Simulation summary

β-PbO2 (P42/mnm) (+1.6% uniaxial strain along [110], other dimensions held) was studied in DFT-PBE (remark: doubtful), where its lowest zone-center optical phonon frequency (negative if imaginary) equals 46.73 cm⁻¹.

Within BLYP, Ru3IrO8 (C2/m, monoclinic) (biaxial ε∥ = +0.75%, (001) plane) is found to have an electronic DOS in a window of about ±0.4 eV centered on the Fermi energy of 0.593 states/eV per atom, an E_strained − E_unstrained of 1.167 meV per atom and an average in-plane stress (tensile positive) of 2.246 GPa.

TiNiAl2 (Fm-3m, cubic) (under 4.5 GPa) was studied in EAM (force field), where its mean atomic volume equals 15 Å^3/atom.

YSc2AlN4 (Cm, monoclinic) was studied in DFT (LDA), where its theoretical smallest direct gap equals 1.234 eV.

cassiterite (SnO2) was studied in DFT-PBEsol, where its mean atomic volume equals 12 Å^3/atom. In the lab, SnO2 (P42/mnm) shows a volume of 11.91 Å³/atom (diffraction).

Na2HfWO6 (C2, monoclinic) was studied in DFT-PBE, where its D_calc equals 5.936 g/cm3, its average nearest-neighbor distance ⟨dNN⟩ equals 2.038 Å, its lattice constant a equals 5.248 Å, its b-axis length equals 9.770 Å, its cell parameter along the c axis equals 5.630 Å and its conventional unit cell angle β equals 102.2 degrees.

CrN (I4/mmm) (-1.2% biaxial strain in the (001) plane) was studied in DFT (LDA), where its lattice constant a equals 2.810 Å, its cell parameter along the c axis equals 4.025 Å, its D_calc equals 6.899 g/cm3, its average nearest-neighbor distance ⟨dNN⟩ equals 1.987 Å, its d_min(N–first shell) equals 1.987 Å and its longest N–neighbour distance in the first coordination sphere equals 2.013 Å. Measurements on unstrained CrN (B1, Fm-3m) find a density of 6.1 g/cm³ (X-ray density).

Within DFT (LDA), Bi3AsO7 (P-1, triclinic) (biaxial ε∥ = -1%, (001) plane) is found to have a directionally averaged hole effective mass (harmonic mean) of 1.558 m0.